Experimentally, Cs2PtCl6 (Fm-3m) has an optical gap of 2.16 eV (powder). Calculations on cubic cesium platinum chloride Cs2PtCl6 (Fm-3m) with HSE06@PBE yield a calculated E_g (direct) of 3.436 eV.

With PET-OMAD-S (machine-learned potential), we obtain for monoclinic tantalum titanium vanadium carbide Ta2TiVC4 (C2/m) a bulk modulus of 282 GPa.

With PBEsol, we obtain for cubic vanadium iron sulfide V4FeS8 (F-43m) a unit-cell edge length a of 9.456 angstrom, a crystal density of 4.054 g/cm^3 and a mean NN distance of 2.243 angstrom.

Calculations on trigonal ordered Mg0.5Cd0.5S0.75Se0.25 (P3m1) with SevenNet-l3i5 (machine-learned potential) yield a Voigt–Reuss–Hill shear modulus of 16.14 GPa, a Young's modulus (Voigt–Reuss–Hill average) of 43.75 GPa, an elastic stiffness constant C11 of 73.74 GPa, an elastic stiffness constant C12 of 42.46 GPa, an elastic stiffness constant C13 of 35.19 GPa and an elastic stiffness constant C33 of 79.53 GPa.

With r²SCAN, we obtain for trigonal hafnium niobium aluminum carbide HfNbAlC (P-3m1) a density of states within about 0.4 eV of the Fermi energy of 0.326 states/eV per atom.

Calculations on orthorhombic Mn-Co-Ni compound MnCoNi2 (Pmmm) (-2.4% equibiaxial strain in (001), other strain components zero) with PW91 (remark: not the ground state) yield a density of states within about 0.2 eV of the Fermi energy of 1.331 states/eV per atom, an average Fermi velocity of 1.956 10⁵ m/s, a spin polarization near E_F of 7.69 % and a largest single-site spin moment (m_max) of 2.331 μ_B.

As measured, HfPdSi (Pnma) at ambient pressure has a volume of 16.05 Å³/atom (diffraction). Calculations on orthorhombic hafnium palladium silicide HfPdSi (Pnma) (under an applied pressure of 15 GPa) with PET-MAD-S 1.6+D3(BJ) (machine-learned potential) yield a volume per atom of 14.6 Å^3/atom.

Experimentally, unstrained GeTe (rhombohedral, R3m) has a highest zone-centre phonon of 123 cm⁻¹ (A1 mode, Raman). Calculations on alpha-GeTe (R3m) (+1.6% biaxial strain in the (11-20) plane, other dimensions held) with PBEsol (remark: without LO-TO splitting) yield a highest-frequency Γ mode without LO–TO splitting of 129 cm⁻¹.

With PBE, we obtain for CsRbLi4Cl6 (C2/m) (+1% biaxial strain in the (001) plane) a hole effective mass (harmonic mean over directions) of 1.299 m_0, a total energy per atom referenced to zero strain of 0.544 meV per atom and an average of the two in-plane principal stresses (tension taken as positive) of 0.442 GPa.

With PBEsol, we obtain for ZnHgSSe (P3m1) a crystal density of 6.572 g/cm^3, a mean NN distance of 2.407 angstrom, a unit-cell edge length a of 4.059 angstrom, a lattice constant c of 6.676 angstrom and an average of the 4 shortest interatomic distances from the Zn site of 2.430 angstrom.

As measured, ZnO (P63mc) has a bulk modulus of 142.6 GPa (wurtzite). With CHGNet 0.3.0 (machine-learned potential), we obtain for wurtzite ZnO (P63mc) a bulk modulus of 122 GPa.

With PBE, we obtain for a sheet of TaS2 (+1% biaxial strain in its plane) an E_vac − E_F of 5.07 eV.

With PBE, we obtain for orthorhombic sodium zinc oxide Na2ZnO2 (Ibam) (remark: doubtful) a hole effective mass (harmonic mean over directions) of 1.371 m_0.

Calculations on cubic Ca6BiSbN2 (Fm-3m) with PET-OMat-S (machine-learned potential) yield a bulk modulus of 55 GPa.

With PBEsol, we obtain for monoclinic MnRhB2P2 (Pm) a density of states within about 0.2 eV of the Fermi energy of 0.371 states/eV per atom, a spin polarization near E_F of 16.02 % and a largest single-site spin moment (m_max) of 1.476 μ_B.

Calculations on trigonal ordered Cd0.5Zn0.5S (P3m1) (under an applied pressure of 6 GPa) with PBE yield a hole effective mass (harmonic mean over directions) of 0.426 m_0.

Calculations on cubic Si8Ge7C (F-43m) ((001) biaxial strain, ε = +2%) with LDA yield a volume per atom of 19.5 Å^3/atom.

With rev-vdW-DF2, we obtain for trigonal YGe2SbTe5 (P3m1) (under an applied pressure of 2 GPa) a calculated band-gap energy of 0.43 eV.

As measured, unstrained SiC (alpha, wurtzite, P63mc) has an electron mass of 0.6 m_e (300 K). Calculations on 8H-SiC (P63mc) (+3% equibiaxial strain in (10-10), other strain components zero) with GFN1-xTB (tight binding) yield an electron band mass of 0.56 m_0.

Calculations on tetragonal ordered HgSe0.8Te0.2 (I-4m2) with PBEsol yield a volume per atom of 30.1 Å^3/atom.

Calculations on a free-standing 2D crystal of molybdenum titanium selenide MoTiSe4 with PBEsol yield a calculated band-gap energy of 0.00 eV.

With RPBE, we obtain for Ni2GeSi (Pmn21) a volume per atom of 13.3 Å^3/atom.

With LDA, we obtain for trigonal ordered Mg0.5Zn0.5O (P3m1) (+3% equibiaxial strain in (0001), other strain components zero) a total energy per atom referenced to zero strain of 20.40 meV per atom and an average of the two in-plane principal stresses (tension taken as positive) of 8.985 GPa.

Experimentally, In0.5Ga0.5P (alloy, F-43m) has a band gap of 1.9 eV (295 K). With HSE06@PBE, we obtain for orthorhombic ordered In0.5Ga0.5P (Pmn21) a calculated E_g (direct) of 1.837 eV.

In experiments on Ag3In (Pm-3m), the volume is 17.79 Å³/atom (diffraction). Calculations on alpha′-Ag3In with rSCAN yield a volume per atom of 18.3 Å^3/atom.

With EAM (force field), we obtain for orthorhombic Fe-Co-Pd-Ni compound Fe5Co2Pd2Ni (Amm2) (uniaxial strain ε = -1% along [100]) (remark: doubtful: it relaxed to a cell whose proportions differ from the given one's by over 8%) a total energy per atom referenced to zero strain of 0.224 meV per atom and a uniaxial stress σ (positive in tension) of -0.597 GPa.

As measured, unstrained Na3OCl (Pm-3m) has a volume of 18.18 Å³/atom (diffraction). With PET-OMAD-S (machine-learned potential), we obtain for cubic Na3OCl (Pm-3m) ((111) biaxial strain, ε = -2%) a volume per atom of 17.6 Å^3/atom.

With PW91, we obtain for rhombohedral Li2TaPO6 (R3) a hole effective mass (harmonic mean over directions) of 2.266 m_0.

With HSEsol, we obtain for trigonal ordered Cd0.5Zn0.5O (P3m1) (+1.5% equibiaxial strain in (0001), other strain components zero) a calculated E_g (direct) of 1.324 eV.

With PBEsol, we obtain for rhombohedral iron selenide FeSe (R-3m) (lattice fixed to that of MnSe) a mean NN distance of 2.649 angstrom and an average of the 6 shortest interatomic distances from the Fe site of 2.649 angstrom.

With PBE+D3(BJ), we obtain for Bi3Sb3Te4Se2 (P3m1) a volume per atom of 30.7 Å^3/atom.

With PBE, we obtain for cubic Cu-Ni-Sn compound Cu2NiSn (F-43m) (remark: without LO-TO splitting) a highest-frequency Γ mode without LO–TO splitting of 200 cm⁻¹.